At the r2SCAN meta-GGA level, a Lu dopant on a Zr site (LuZr) in ScZrF₆ [#225] (sublattice concentration 1/4) shows an a-axis length of 8.277 Å, an average distance from the dopant site to its 6 nearest neighbors of 2.124 Å and a change in cell volume per atom of 0.655 %.
According to r2SCAN meta-GGA, Y₅Sb₃ [#193] has an a-axis length of 8.980 Å and a lattice constant c of 6.336 Å. As measured, it has a = 8.889, c = 6.326 Å (powder X-ray diffraction).
According to r2SCAN meta-GGA, Ga substituting for Zn (next to 4 S) in Mg2Zn2S3Se [R3m] (1 in 8) has an a-axis length of 3.979 Å, a lattice constant c of 38.80 Å, an average distance from the dopant site to its 4 nearest neighbors of 2.469 Å and a change in cell volume per atom of 1.339 %.
At the r2SCAN meta-GGA level, a Zn dopant on a Mg site (ZnMg) (site 5 of 5) in Mg₁₅Co [#187] (sublattice concentration 1/45) shows an a-axis length of 6.257 Å, a lattice constant c of 10.07 Å and an average distance from the dopant site to its 12 nearest neighbors of 3.049 Å.